DFT results

TmCuMo<sub>2</sub>O<sub>8</sub> (thulium copper molybdenum oxide) [No. 13] by DFT-r2SCAN (remark: 4f levels left out) => calculated lowest direct bandgap 0.97 eV
Hf4Rh5Ir [C2/m] by DFT-r2SCAN => hydrogen adsorption energy calculated with the r²SCAN functional -0.889 eV
Zr4InGe7 [I-4m2] by DFT-r2SCAN => net spin moment 0.00 μB/atom
SiTe (silicon monotelluride) [No. 36] by optB86b-vdW => formation enthalpy 0.03 eV atom⁻¹
intermetallic LaNi<sub>2</sub>Ga<sub>3</sub>(11-20) surface [No. 191], spin polarization neglected by DFT-r2SCAN => workfunction 3.95 eV
Sn<sub>15</sub>CH<sub>64</sub> [No. 1] by rev-vdW-DF2 => calculated VBM–CBM gap 5.00 eV
Ca<sub>2</sub>FeO<sub>4</sub> (calcium iron oxide) [No. 64], neutral V<sub>Fe</sub> center, Fe-rich by r2SCAN+U => energy of formation 6.17 eV
magnesium aluminate spinel by PBE0 => calculated lowest direct bandgap 7.95 eV, calculated density 3.59 g cm⁻³, formation energy ΔE<sub>cp</sub> relative to the most competing phases -46 meV atom⁻¹ [lab value: density 3.58 g/cm³ (293 K)]
monoclinic lithium carbonate by DFT-r2SCAN => incompressibility 60 GPa [lab value: bulk modulus 31.5 GPa (powder, high-pressure neutron diffraction)]
Ta4H3Se2S6 [P-6m2] by DFT-r2SCAN => average volume per atom 17.4 Å^3/atom
Cu<sub>3</sub>PSe<sub>4</sub> (copper selenophosphate) [No. 31], F<sub>i</sub> center by the study of a defect (r2SCAN, against HSE06's band edges) => ΔH<sub>f</sub> of the defect at E<sub>F</sub> = E<sub>VBM</sub> + E<sub>g</sub>/2 in its most favorable growth limit 1.48 eV, interstitial formation energy at mid-gap (elemental reference) -1.78 eV
Cu3Au4 [I4/mmm] by DFT-r2SCAN => incompressibility 154 GPa
Ba<sub>2</sub>Cu<sub>2</sub>S<sub>3</sub> (barium copper sulfide) [No. 12], Zn<sub>i</sub> center by the study of a defect (r2SCAN+rVV10, against HSE06's band edges) => ΔH<sub>f</sub> of the defect at E<sub>F</sub> = E<sub>VBM</sub> + E<sub>g</sub>/2 in its most favorable growth limit 1.92 eV, interstitial formation energy at mid-gap (elemental reference) 0.65 eV
BaB<sub>6</sub> (barium hexaboride) [No. 221] by DFT-r2SCAN => calculated density 4.32 g cm⁻³, formation energy ΔE<sub>cp</sub> relative to the most competing phases -503 meV atom⁻¹, cohesive energy per atom 6.10 eV atom⁻¹, DOS at the Fermi level 0.01 per eV per atom [lab value: density 4.32 g/cm³ (given as specific gravity)]
Ag<sub>7</sub>Ba<sub>16</sub>LiO<sub>32</sub>Sc<sub>8</sub> [No. 139] by DFT-r2SCAN => net spin moment 0.00 μB/atom
Ca2Nb2O7 [Fd-3m] by DFT-HSE06 => calculated VBM–CBM gap 3.05 eV [lab value: Ca2Nb2O7 (phase not stated): band gap 4.3 eV (powder)]
12R-lead iodide by r2SCAN+rVV10 => formation enthalpy -0.73 eV atom⁻¹ [lab value: PbI2 (trigonal, P-3m1): formation enthalpy -175.5 kJ/mol (298 K)]
SrZn<sub>15</sub>O<sub>16</sub> (strontium zinc oxide) [No. 8] by B3LYP => calculated band gap in the presence of spin-orbit coupling 2.90 eV, calculated density 5.41 g cm⁻³, formation energy ΔE<sub>cp</sub> relative to the most competing phases 22 meV atom⁻¹
Ba<sub>9</sub>Nb<sub>10</sub>O<sub>30</sub> (barium niobium oxide) [No. 2] by DFT-r2SCAN => average volume per atom 13.9 Å^3/atom
intermetallic YPtZn(112) surface [No. 62] by DFT-r2SCAN => surface formation energy 1.32 J/m²
B<sub>16</sub>Co<sub>7</sub>O<sub>32</sub>Sn [No. 5] by r2SCAN+U => calculated band gap in the presence of spin-orbit coupling 1.23 eV
Fe<sub>5</sub>Ge (iron germanide) [No. 164] by DFT-r2SCAN => degree of elongation of the equilibrium particle shape 1, ECS flatness 1.04, area-averaged γ of the equilibrium crystal shape (ECS) 2.104 J/m², 5 nm particle formation energy 0.140 eV atom⁻¹, ECS sphericity 0.97
intermetallic BaPb<sub>3</sub>Bi(0001) surface [No. 160] by DFT-r2SCAN (remark: on the second side of (0001), next to Ba and Pb, at a higher saddle than the lowest, with the bond at 0.88 Å) => r2SCAN TS energy for H<sub>2</sub> dissociation relative to the gas-phase molecule and clean surface 1.31 eV
chalcopyrite zinc silicon arsenide by DFT-r2SCAN => formation enthalpy -0.28 eV atom⁻¹ [lab value: formation enthalpy -92.9 kJ/mol]